Calculated properties

1. H in #194: r2SCAN meta-GGA (remark: doubtful: it includes the strain energy of another functional's geometry) ΔE relative to I4/mmm 1.46 meV/atom
2. vacancy-ordered double perovskite K2PtBr6 in Fm-3m: GGA-PBE average volume per atom 32.8 A^3/atom [observed: volume = 30.80 Å³/atom (diffraction)]
3. HfSn3Se8 in R-3m: GGA-PBE (remark: doubtful: the gap is so narrow that the bands may be crossed or inverted) computed band gap 0.02 eV
4. NiIrRuSi6 in #107: WC computed band gap 0.00 eV
5. Cr4AlCuS8 in #216, at 12 GPa: HSE06 hybrid DFT maximum local spin moment 2.959 μ_B [observed: Cr4AlCuS8 (F-43m) at ambient pressure: ordered moment = 2.2 μB (for Cr, 2 K, powder neutron diffraction)]
6. Sn8CdNi in #21: PET-OMat-S (machine-learned potential) average volume per atom 26.0 A^3/atom
7. Nb2CGe in R-3m: GGA-PBE DOS within ~0.2 eV of EF 0.622 states/eV per atom, ⟨vF⟩ 5.118 10⁵ m/s
8. BiAuCl4 in #65, at 6 GPa: PBE+D3(BJ) lattice parameter a 8.592 Å, unit-cell edge length b 8.962 Å, unit cell dimension c 3.910 Å, crystallographic density Dx 6.041 g/cm3, mean nearest-neighbour (NN) spacing 2.592 Å, shortest Au–neighbor distance in the first coordination shell 2.574 Å